{"compound": "BaAl2ZrO6", "space_group": "I-42m", "method": "rigid-ion Morse (force field)", "volume [Å3/atom]": 10.8}
{"compound": "tetragonal Mg-Cd-Sn compound Mg6CdSn", "space_group": "P4/mmm", "method": "SevenNet-0 (machine-learned potential)", "volume [Å3/atom]": 22.5}
{"compound": "Li2AuGa", "space_group": "F-43m", "system": "at 15 GPa", "measured": "Li2AuGa (F-43m) at ambient pressure: volume = 14.81 Å³/atom (diffraction)", "method": "MS2", "volume [Å3/atom]": 12.4}
{"compound": "orthorhombic zirconium orthosilicate (ZrSiO4)", "space_group": "Fmmm", "measured": "ZrSiO4 (I41/amd): volume = 10.94 Å³/atom (diffraction)", "method": "MACE-MPA-0 (machine-learned potential)", "volume [Å3/atom]": 24.4}
{"compound": "Ga4N3As", "space_group": "P3m1", "method": "DFT-PBE", "volume [Å3/atom]": 14.3}
{"compound": "Fe4PtNi3", "space_group": "P4/mmm", "method": "EAM (force field)", "volume [Å3/atom]": 11.5}
{"compound": "cubic perovskite AlBiO3", "space_group": "Pm-3m", "method": "DFT (LDA)", "volume [Å3/atom]": 10.3}
{"compound": "tetragonal vanadium tungsten oxide (VWO5)", "space_group": "I4mm", "method": "MACE-MPA-0 (machine-learned potential)", "volume [Å3/atom]": 17.5}
{"compound": "rhombohedral In2SeS", "space_group": "R3m", "method": "PBE+D3", "volume [Å3/atom]": 28.3}
{"compound": "trigonal TaW3S7Se", "space_group": "P3m1", "system": "biaxially strained by -3% in the (0001) plane", "method": "GFN1-xTB (tight binding)", "volume [Å3/atom]": 16.3}
{"compound": "LuAu2B2C", "space_group": "I4/mmm", "method": "PET-OMat-S (machine-learned potential)", "volume [Å3/atom]": 13.7}
{"compound": "MgCdTe2", "space_group": "R-3m", "method": "DFT-PBEsol", "volume [Å3/atom]": 26.5}
{"compound": "hexagonal tantalum niobium carbide (TaNbC2)", "space_group": "P-6", "system": "biaxially strained by +1.6% in the (0001) plane", "method": "DFT (r2SCAN)", "volume [Å3/atom]": 12.4}
{"compound": "berlinite (aluminium phosphate)", "space_group": "P3121", "system": "biaxially strained by +0.8% in the (0001) plane", "measured": "unstrained AlPO4 (P3121): volume = 12.89 Å³/atom (diffraction)", "method": "CHGNet 0.3.0+D3(BJ) (machine-learned potential)", "volume [Å3/atom]": 13.0}
{"compound": "trigonal BaAlSiH", "space_group": "P3m1", "system": "biaxially strained by +3% in the (10-10) plane", "method": "DFT-PBE", "volume [Å3/atom]": 22.1}
{"compound": "monoclinic Ge9SnSi2", "space_group": "Cm", "system": "[010] axis strained uniaxially by +3%", "method": "DFT-PBEsol", "volume [Å3/atom]": 23.7}
{"compound": "rhombohedral lithium metaarsenate (LiAsO3)", "space_group": "R-3c", "system": "biaxially strained by +1.5% in the (0001) plane", "measured": "unstrained LiAsO3 (R-3): volume = 9.48 Å³/atom (diffraction)", "method": "SevenNet-0 (machine-learned potential)", "volume [Å3/atom]": 12.0}
{"compound": "monoclinic magnesium cadmium zinc oxide (MgCdZnO3)", "space_group": "Cm", "system": "under 8 GPa pressure", "method": "PET-OMat-S (machine-learned potential)", "volume [Å3/atom]": 12.9}
{"compound": "rhombohedral Ni4GeSi3", "space_group": "R3", "system": "biaxially strained by -0.5% in the (0001) plane", "method": "DFT-PBEsol", "volume [Å3/atom]": 11.5}
{"compound": "cubic thallium hexachlorostannate (Tl2SnCl6)", "space_group": "Fm-3m", "measured": "volume = 27.53 Å³/atom (diffraction)", "method": "DFT-PBEsol", "volume [Å3/atom]": 26.8}
{"compound": "Zn2SnGeO6", "space_group": "C2/m", "system": "+2% uniaxial strain along [001]", "method": "DFT (r2SCAN)", "volume [Å3/atom]": 11.6}
{"compound": "orthorhombic Al5PAs3Sb", "space_group": "Imm2", "system": "biaxially strained by +2.4% in the (001) plane", "method": "PET-OMat-S (machine-learned potential)", "volume [Å3/atom]": 24.8}
{"compound": "rhombohedral Zr3Si3N8", "space_group": "R3", "system": "biaxially strained by -2.4% in the (0001) plane", "method": "DFT (r2SCAN)", "volume [Å3/atom]": 11.4}
{"compound": "cristobalite-type boron arsenate", "system": "biaxially strained by +0.75% in the (110) plane", "measured": "unstrained BAsO4 (I-4): volume = 11.26 Å³/atom (diffraction)", "method": "PET-OMat-S (machine-learned potential)", "volume [Å3/atom]": 12.2}